Calculated properties

B3LYP run on tetragonal ferrous telluride in P4/nmm, #129 finished: calculated least direct gap = 1.64 eV
G0W0 from PBE run on B1 barium monotelluride, r2SCAN+rVV10 optimized structure finished: calculated least direct gap = 3.25 eV
r²SCANh run on chromium dichloride in Pnnm, #58 finished: calculated least direct gap = 2.88 eV
r²SCAN+rVV10 run on rhombohedral praseodymium orthoaluminate (remark: 4f levels left out) finished: calculated least direct gap = 4.48 eV
HSE06, corrected for spin-orbit coupling run on pyrite-type platinum diarsenide finished: calculated least direct gap = 1.45 eV
HSEsol run on Li₂EuGeS₄ in I-42m, #121 finished: calculated least direct gap = 2.06 eV
r2SCAN meta-GGA run on rutile titanium(IV) oxide finished: calculated least direct gap = 2.21 eV; vs measured: smallest direct gap = 3.2 eV (rutile)
DFT-LDA run on 2H-molybdenum(IV) selenide finished: calculated least direct gap = 1.52 eV; vs measured: smallest direct gap = 1.47 eV (single crystal, optical absorption)
HSE06 hybrid DFT run on tetratitanium heptaoxide in P-1, #2, r2SCAN+U relaxed structure finished: calculated least direct gap = 1.25 eV
rev-vdW-DF2 run on rhombohedral indium(II) selenide finished: calculated least direct gap = 0.16 eV; vs measured: smallest direct gap = 1.35 eV (rhombohedral)
r²SCAN0 run on Ba₂SmInTe₅ in Cmc2₁, #36 (remark: 4f levels left out) finished: calculated least direct gap = 2.28 eV
MS2 run on benitoite-type BaTiSi₃O₉ finished: calculated least direct gap = 3.66 eV
HSEsol run on spinel CdSc₂S₄ finished: calculated least direct gap = 1.83 eV; vs measured: band gap = 2.3 eV (spinel)
r²SCAN0 run on KCu₃S₂ in C2/m, #12, single point on the r2SCAN geometry finished: calculated least direct gap = 2.54 eV; vs measured: band gap = 1.46 eV (powder, UV-vis absorption)
r²SCAN0 run on Sr₄V₂O₄(Se₂O₅)(SeO₃)₄ in Fdd2, #43 finished: calculated least direct gap = 5.24 eV; vs measured: band gap = 2.66 eV (powder, UV-vis diffuse reflectance)
DFT (PBE) run on chalcopyrite silver aluminum ditelluride finished: calculated least direct gap = 1.05 eV; vs measured: band gap = 2.27 eV (300 K, room-temperature measurement quoted from Tell et al.)
r2SCAN meta-GGA run on copper(II) oxysulfate in C2/m, #12 finished: calculated least direct gap = 0.92 eV
PBEsol-1/2 run on PbCl2-type tin dichloride, r2SCAN+rVV10 optimized structure finished: calculated least direct gap = 4.62 eV; vs measured: band gap = 3.9 eV (300 K, diffuse reflectance)
HSE06+D3 run on K2CuIn3Se6 in C2/c (remark: it relaxed far from the starting structure) finished: calculated least direct gap = 1.98 eV
an optimally tuned hybrid with spin-orbit coupling run on cadmium telluromolybdate in P-42₁m, #113, r2SCAN+rVV10 optimized structure finished: calculated least direct gap = 4.97 eV; vs measured: band gap = 3.59 eV (tetragonal)
PBE0 run on lead tetraborate in Pmn2₁, #31 finished: calculated least direct gap = 7.02 eV
DD-r²SCANH with spin-orbit coupling run on AuTeI in P2₁/c, #14, r2SCAN+rVV10 optimized structure finished: calculated least direct gap = 1.34 eV; vs measured: optical gap = 0.9 eV (approximate value, spectral reflectance)
DFT (PBE) run on olivine-type lithium nickel phosphate finished: calculated least direct gap = 1.49 eV; vs measured: optical gap = 5.1 eV (powder, main absorption edge in diffuse reflectance)
HSEsol run on La2MgTiO6 in P21/c finished: calculated least direct gap = 5.01 eV